Calculated properties

MACE-MPA-0 (machine-learned potential) gives tetragonal LiYHf2O6 (P4/mmm) (remark: without LO-TO splitting) a highest optical phonon frequency at Γ of 826 cm^-1.
MACE-MPA-0 (machine-learned potential) predicts that Ga3AlP4 (P3m1) (on the lattice of Ga3AlAs4) (remark: without LO-TO splitting) has a highest optical phonon frequency at Γ of 367 cm^-1.
MACE-MPA-0 (machine-learned potential) gives rhombohedral Mg2TiSiO6 (R3) (remark: without LO-TO splitting) a highest optical phonon frequency at Γ of 718 cm^-1.
GGA-PBEsol predicts that cubic perovskite CsMgF3 (+2.4% biaxial (001) strain at constant perpendicular cell length) (remark: without LO-TO splitting) has a highest optical phonon frequency at Γ of 303 cm^-1.
When unstrained CdTe (F-43m) is measured, the highest zone-centre phonon is 141 cm⁻¹ (Raman scattering). GGA-PBEsol gives zinc-blende CdTe (F-43m) (+1% biaxial strain in the (111) plane) (remark: without LO-TO splitting) a highest optical phonon frequency at Γ of 140 cm^-1.
PET-OMAD-S (machine-learned potential) predicts that orthorhombic GeSb2Se2Te2 (Imm2) (remark: without LO-TO splitting) has a highest optical phonon frequency at Γ of 205 cm^-1.
GGA-PBEsol gives Heusler NiCo2Ge (Fm-3m) (remark: without LO-TO splitting) a highest optical phonon frequency at Γ of 270 cm^-1.
SevenNet-l3i5 (machine-learned potential) predicts that hexagonal Ta3Al3C5 (P63/mmc) (remark: without LO-TO splitting) has a highest optical phonon frequency at Γ of 864 cm^-1.